Li2Ag3 [I4/mmm] | MACE-MPA-0 (machine-learned potential) (remark: without LO-TO splitting) | top zone-centre optical mode: 312 cm⁻¹
MoSeTe, isolated sheet, +2.4% biaxial strain in its plane | Stillinger-Weber (force field) (remark: without LO-TO splitting) | top zone-centre optical mode: 379 cm⁻¹
Ti2W2C3N [Fmm2, no. 42] | MACE-MPA-0 (machine-learned potential) (remark: without LO-TO splitting) | top zone-centre optical mode: 619 cm⁻¹
tetragonal germanium(IV) oxide | DFT-PBE (remark: without LO-TO splitting) | top zone-centre optical mode: 787 cm⁻¹ [expt.: highest zone-centre phonon 873 cm⁻¹ (rutile-type, 300 K, micro-Raman spectroscopy)]
InScGaAlS6 [R3, no. 146] | SevenNet-0 (machine-learned potential) (remark: without LO-TO splitting) | top zone-centre optical mode: 338 cm⁻¹
Sc2AlN3 [P-3m1], +3% uniaxial strain along [1-100], other dimensions held | MACE-MPA-0 (machine-learned potential) (remark: without LO-TO splitting) | top zone-centre optical mode: 662 cm⁻¹
rock-salt sodium hydride | DFT-PBEsol (remark: doubtful; without LO-TO splitting) | top zone-centre optical mode: 522 cm⁻¹ [expt.: highest zone-centre phonon 500.3 cm⁻¹ (powder, zone-centre TO phonon)]
wurtzite boron monophosphide, at 5 GPa | DFT-r2SCAN (remark: without LO-TO splitting) | top zone-centre optical mode: 838 cm⁻¹ [expt.: BP (zinc blende, F-43m) at ambient pressure: highest zone-centre phonon 794 cm⁻¹ (300 K, Raman scattering)]
scandium indium nitride ScInN2 [P-6m2, no. 187], +2.4% uniaxial strain along [0001] | PET-OMat-S (machine-learned potential) (remark: without LO-TO splitting) | top zone-centre optical mode: 540 cm⁻¹
aluminum copper indium oxide AlCu2InO4 [P-3m1, no. 164] | DFT-PBE (remark: without LO-TO splitting) | top zone-centre optical mode: 718 cm⁻¹
cadmium aluminum hafnium oxide CdAl2HfO6 [P-3m1, no. 164], +3% biaxial strain in the (0001) plane, other dimensions held | DFT-PBE (remark: without LO-TO splitting) | top zone-centre optical mode: 873 cm⁻¹
rock-salt InN [Fm-3m] | DFT-PBEsol (remark: without LO-TO splitting) | top zone-centre optical mode: 274 cm⁻¹ [expt.: InN (F-43m): highest zone-centre phonon 457 cm⁻¹ (film, Raman scattering)]